Compound & Symmetry & Case & observed & Functional & Remark & Cell volume per atom [Å³/atom] \\
\hline
In₂SSeTe & R3m & - & - & PBE+D3(BJ) & - & 25.5 \\
MnSeO4 & Cmcm & spins ferromagnetic & MnSeO4 (Pnma): volume 13.39 Å³/atom (diffraction) & SCAN & - & 13.0 \\
FeCoPdNi & Pmmm & - & - & SevenNet-l3i5 (machine-learned potential) & - & 12.3 \\
Na$_{2}$NbO$_{6}$Ta & R3, rhombohedral & -0.75% uniaxial deformation along [0001] & - & PBE & - & 12.2 \\
AsClGaLi & I2$_{1}$2$_{1}$2$_{1}$, orthorhombic & +1% (010) biaxial strain & - & PBE & - & 23.9 \\
N$_{2}$ScY & P3m1, trigonal & - & - & PBEsol & - & 15.1 \\
LaScBr4Cl2 & Pm & -1.5% uniaxial strain along [001] & - & PBEsol & - & 28.8 \\
O$_{4}$Sn$_{3}$Zn & I4mm, tetragonal & +2% uniaxial deformation along [001] & - & PBE+D3(BJ) & - & 17.4 \\
GaGeSbTe$_{4}$ & I-4m2, tetragonal & - & - & PBE & - & 30.7 \\
Al$_{2}$C$_{4}$W$_{3}$Zr$_{3}$ & P3m1, trigonal & - & - & optB86b-vdW & - & 13.7 \\
Mo2Ru3Ag3 & Amm2 & - & - & MACE-MPA-0 (machine-learned potential) & - & 15.7 \\
SnSi3C2Ge2 & Pm & at 10 GPa & - & GFN1-xTB (tight binding) & doubtful: it relaxed to a cell whose proportions differ from the given one's by over 8% & 14.7 \\
Al$_{8}$Cu$_{3}$Pt & C222, orthorhombic & -0.75% (001) biaxial strain & - & PBEsol & - & 14.8 \\
AlCuN$_{2}$Rb & P-4m2, tetragonal & -1% (001) biaxial strain & - & PBE & - & 17.0 \\
cubic perovskite AlLaO$_{3}$ & - & - & volume 11.08 Å³/atom (diffraction) & r2SCAN+D3(BJ)-ATM+SOC & - & 10.8 \\
CuGaS$_{2}$ & P3m1, trigonal & - & CuGaS2 (I-42d): volume 18.75 Å³/atom (diffraction) & PBEsol & - & 18.4 \\
GeO$_{4}$Ti & P-42$_{1}$m, tetragonal & -0.75% (001) biaxial strain & - & r²SCAN & - & 9.8 \\
HgS$_{2}$Zn & R3m, rhombohedral & - & - & LDA & - & 21.6 \\
MoSi$_{4}$W & Cmmm, orthorhombic & +3% (100) biaxial strain & - & PBEsol & - & 14.1 \\
Mo$_{2}$NbPtS$_{8}$ & P-6m2, hexagonal & - & - & PBE+D3(BJ) & - & 17.9 \\
Ag$_{2}$Se & Cmcm, orthorhombic & initial structure: Pnma & Ag2Se (P212121): volume 19.80 Å³/atom (diffraction) & LDA & - & 20.8 \\
Co$_{2}$Ge$_{4}$NiPd & Pm, monoclinic & -1% uniaxial deformation along [010] & - & PBEsol & - & 13.6 \\
GeNi$_{4}$Si$_{3}$ & Pm, monoclinic & - & - & PBEsol & - & 12.2 \\
Hf$_{4}$N$_{5}$Zr & R-3m, rhombohedral & - & - & PBEsol & - & 11.4 \\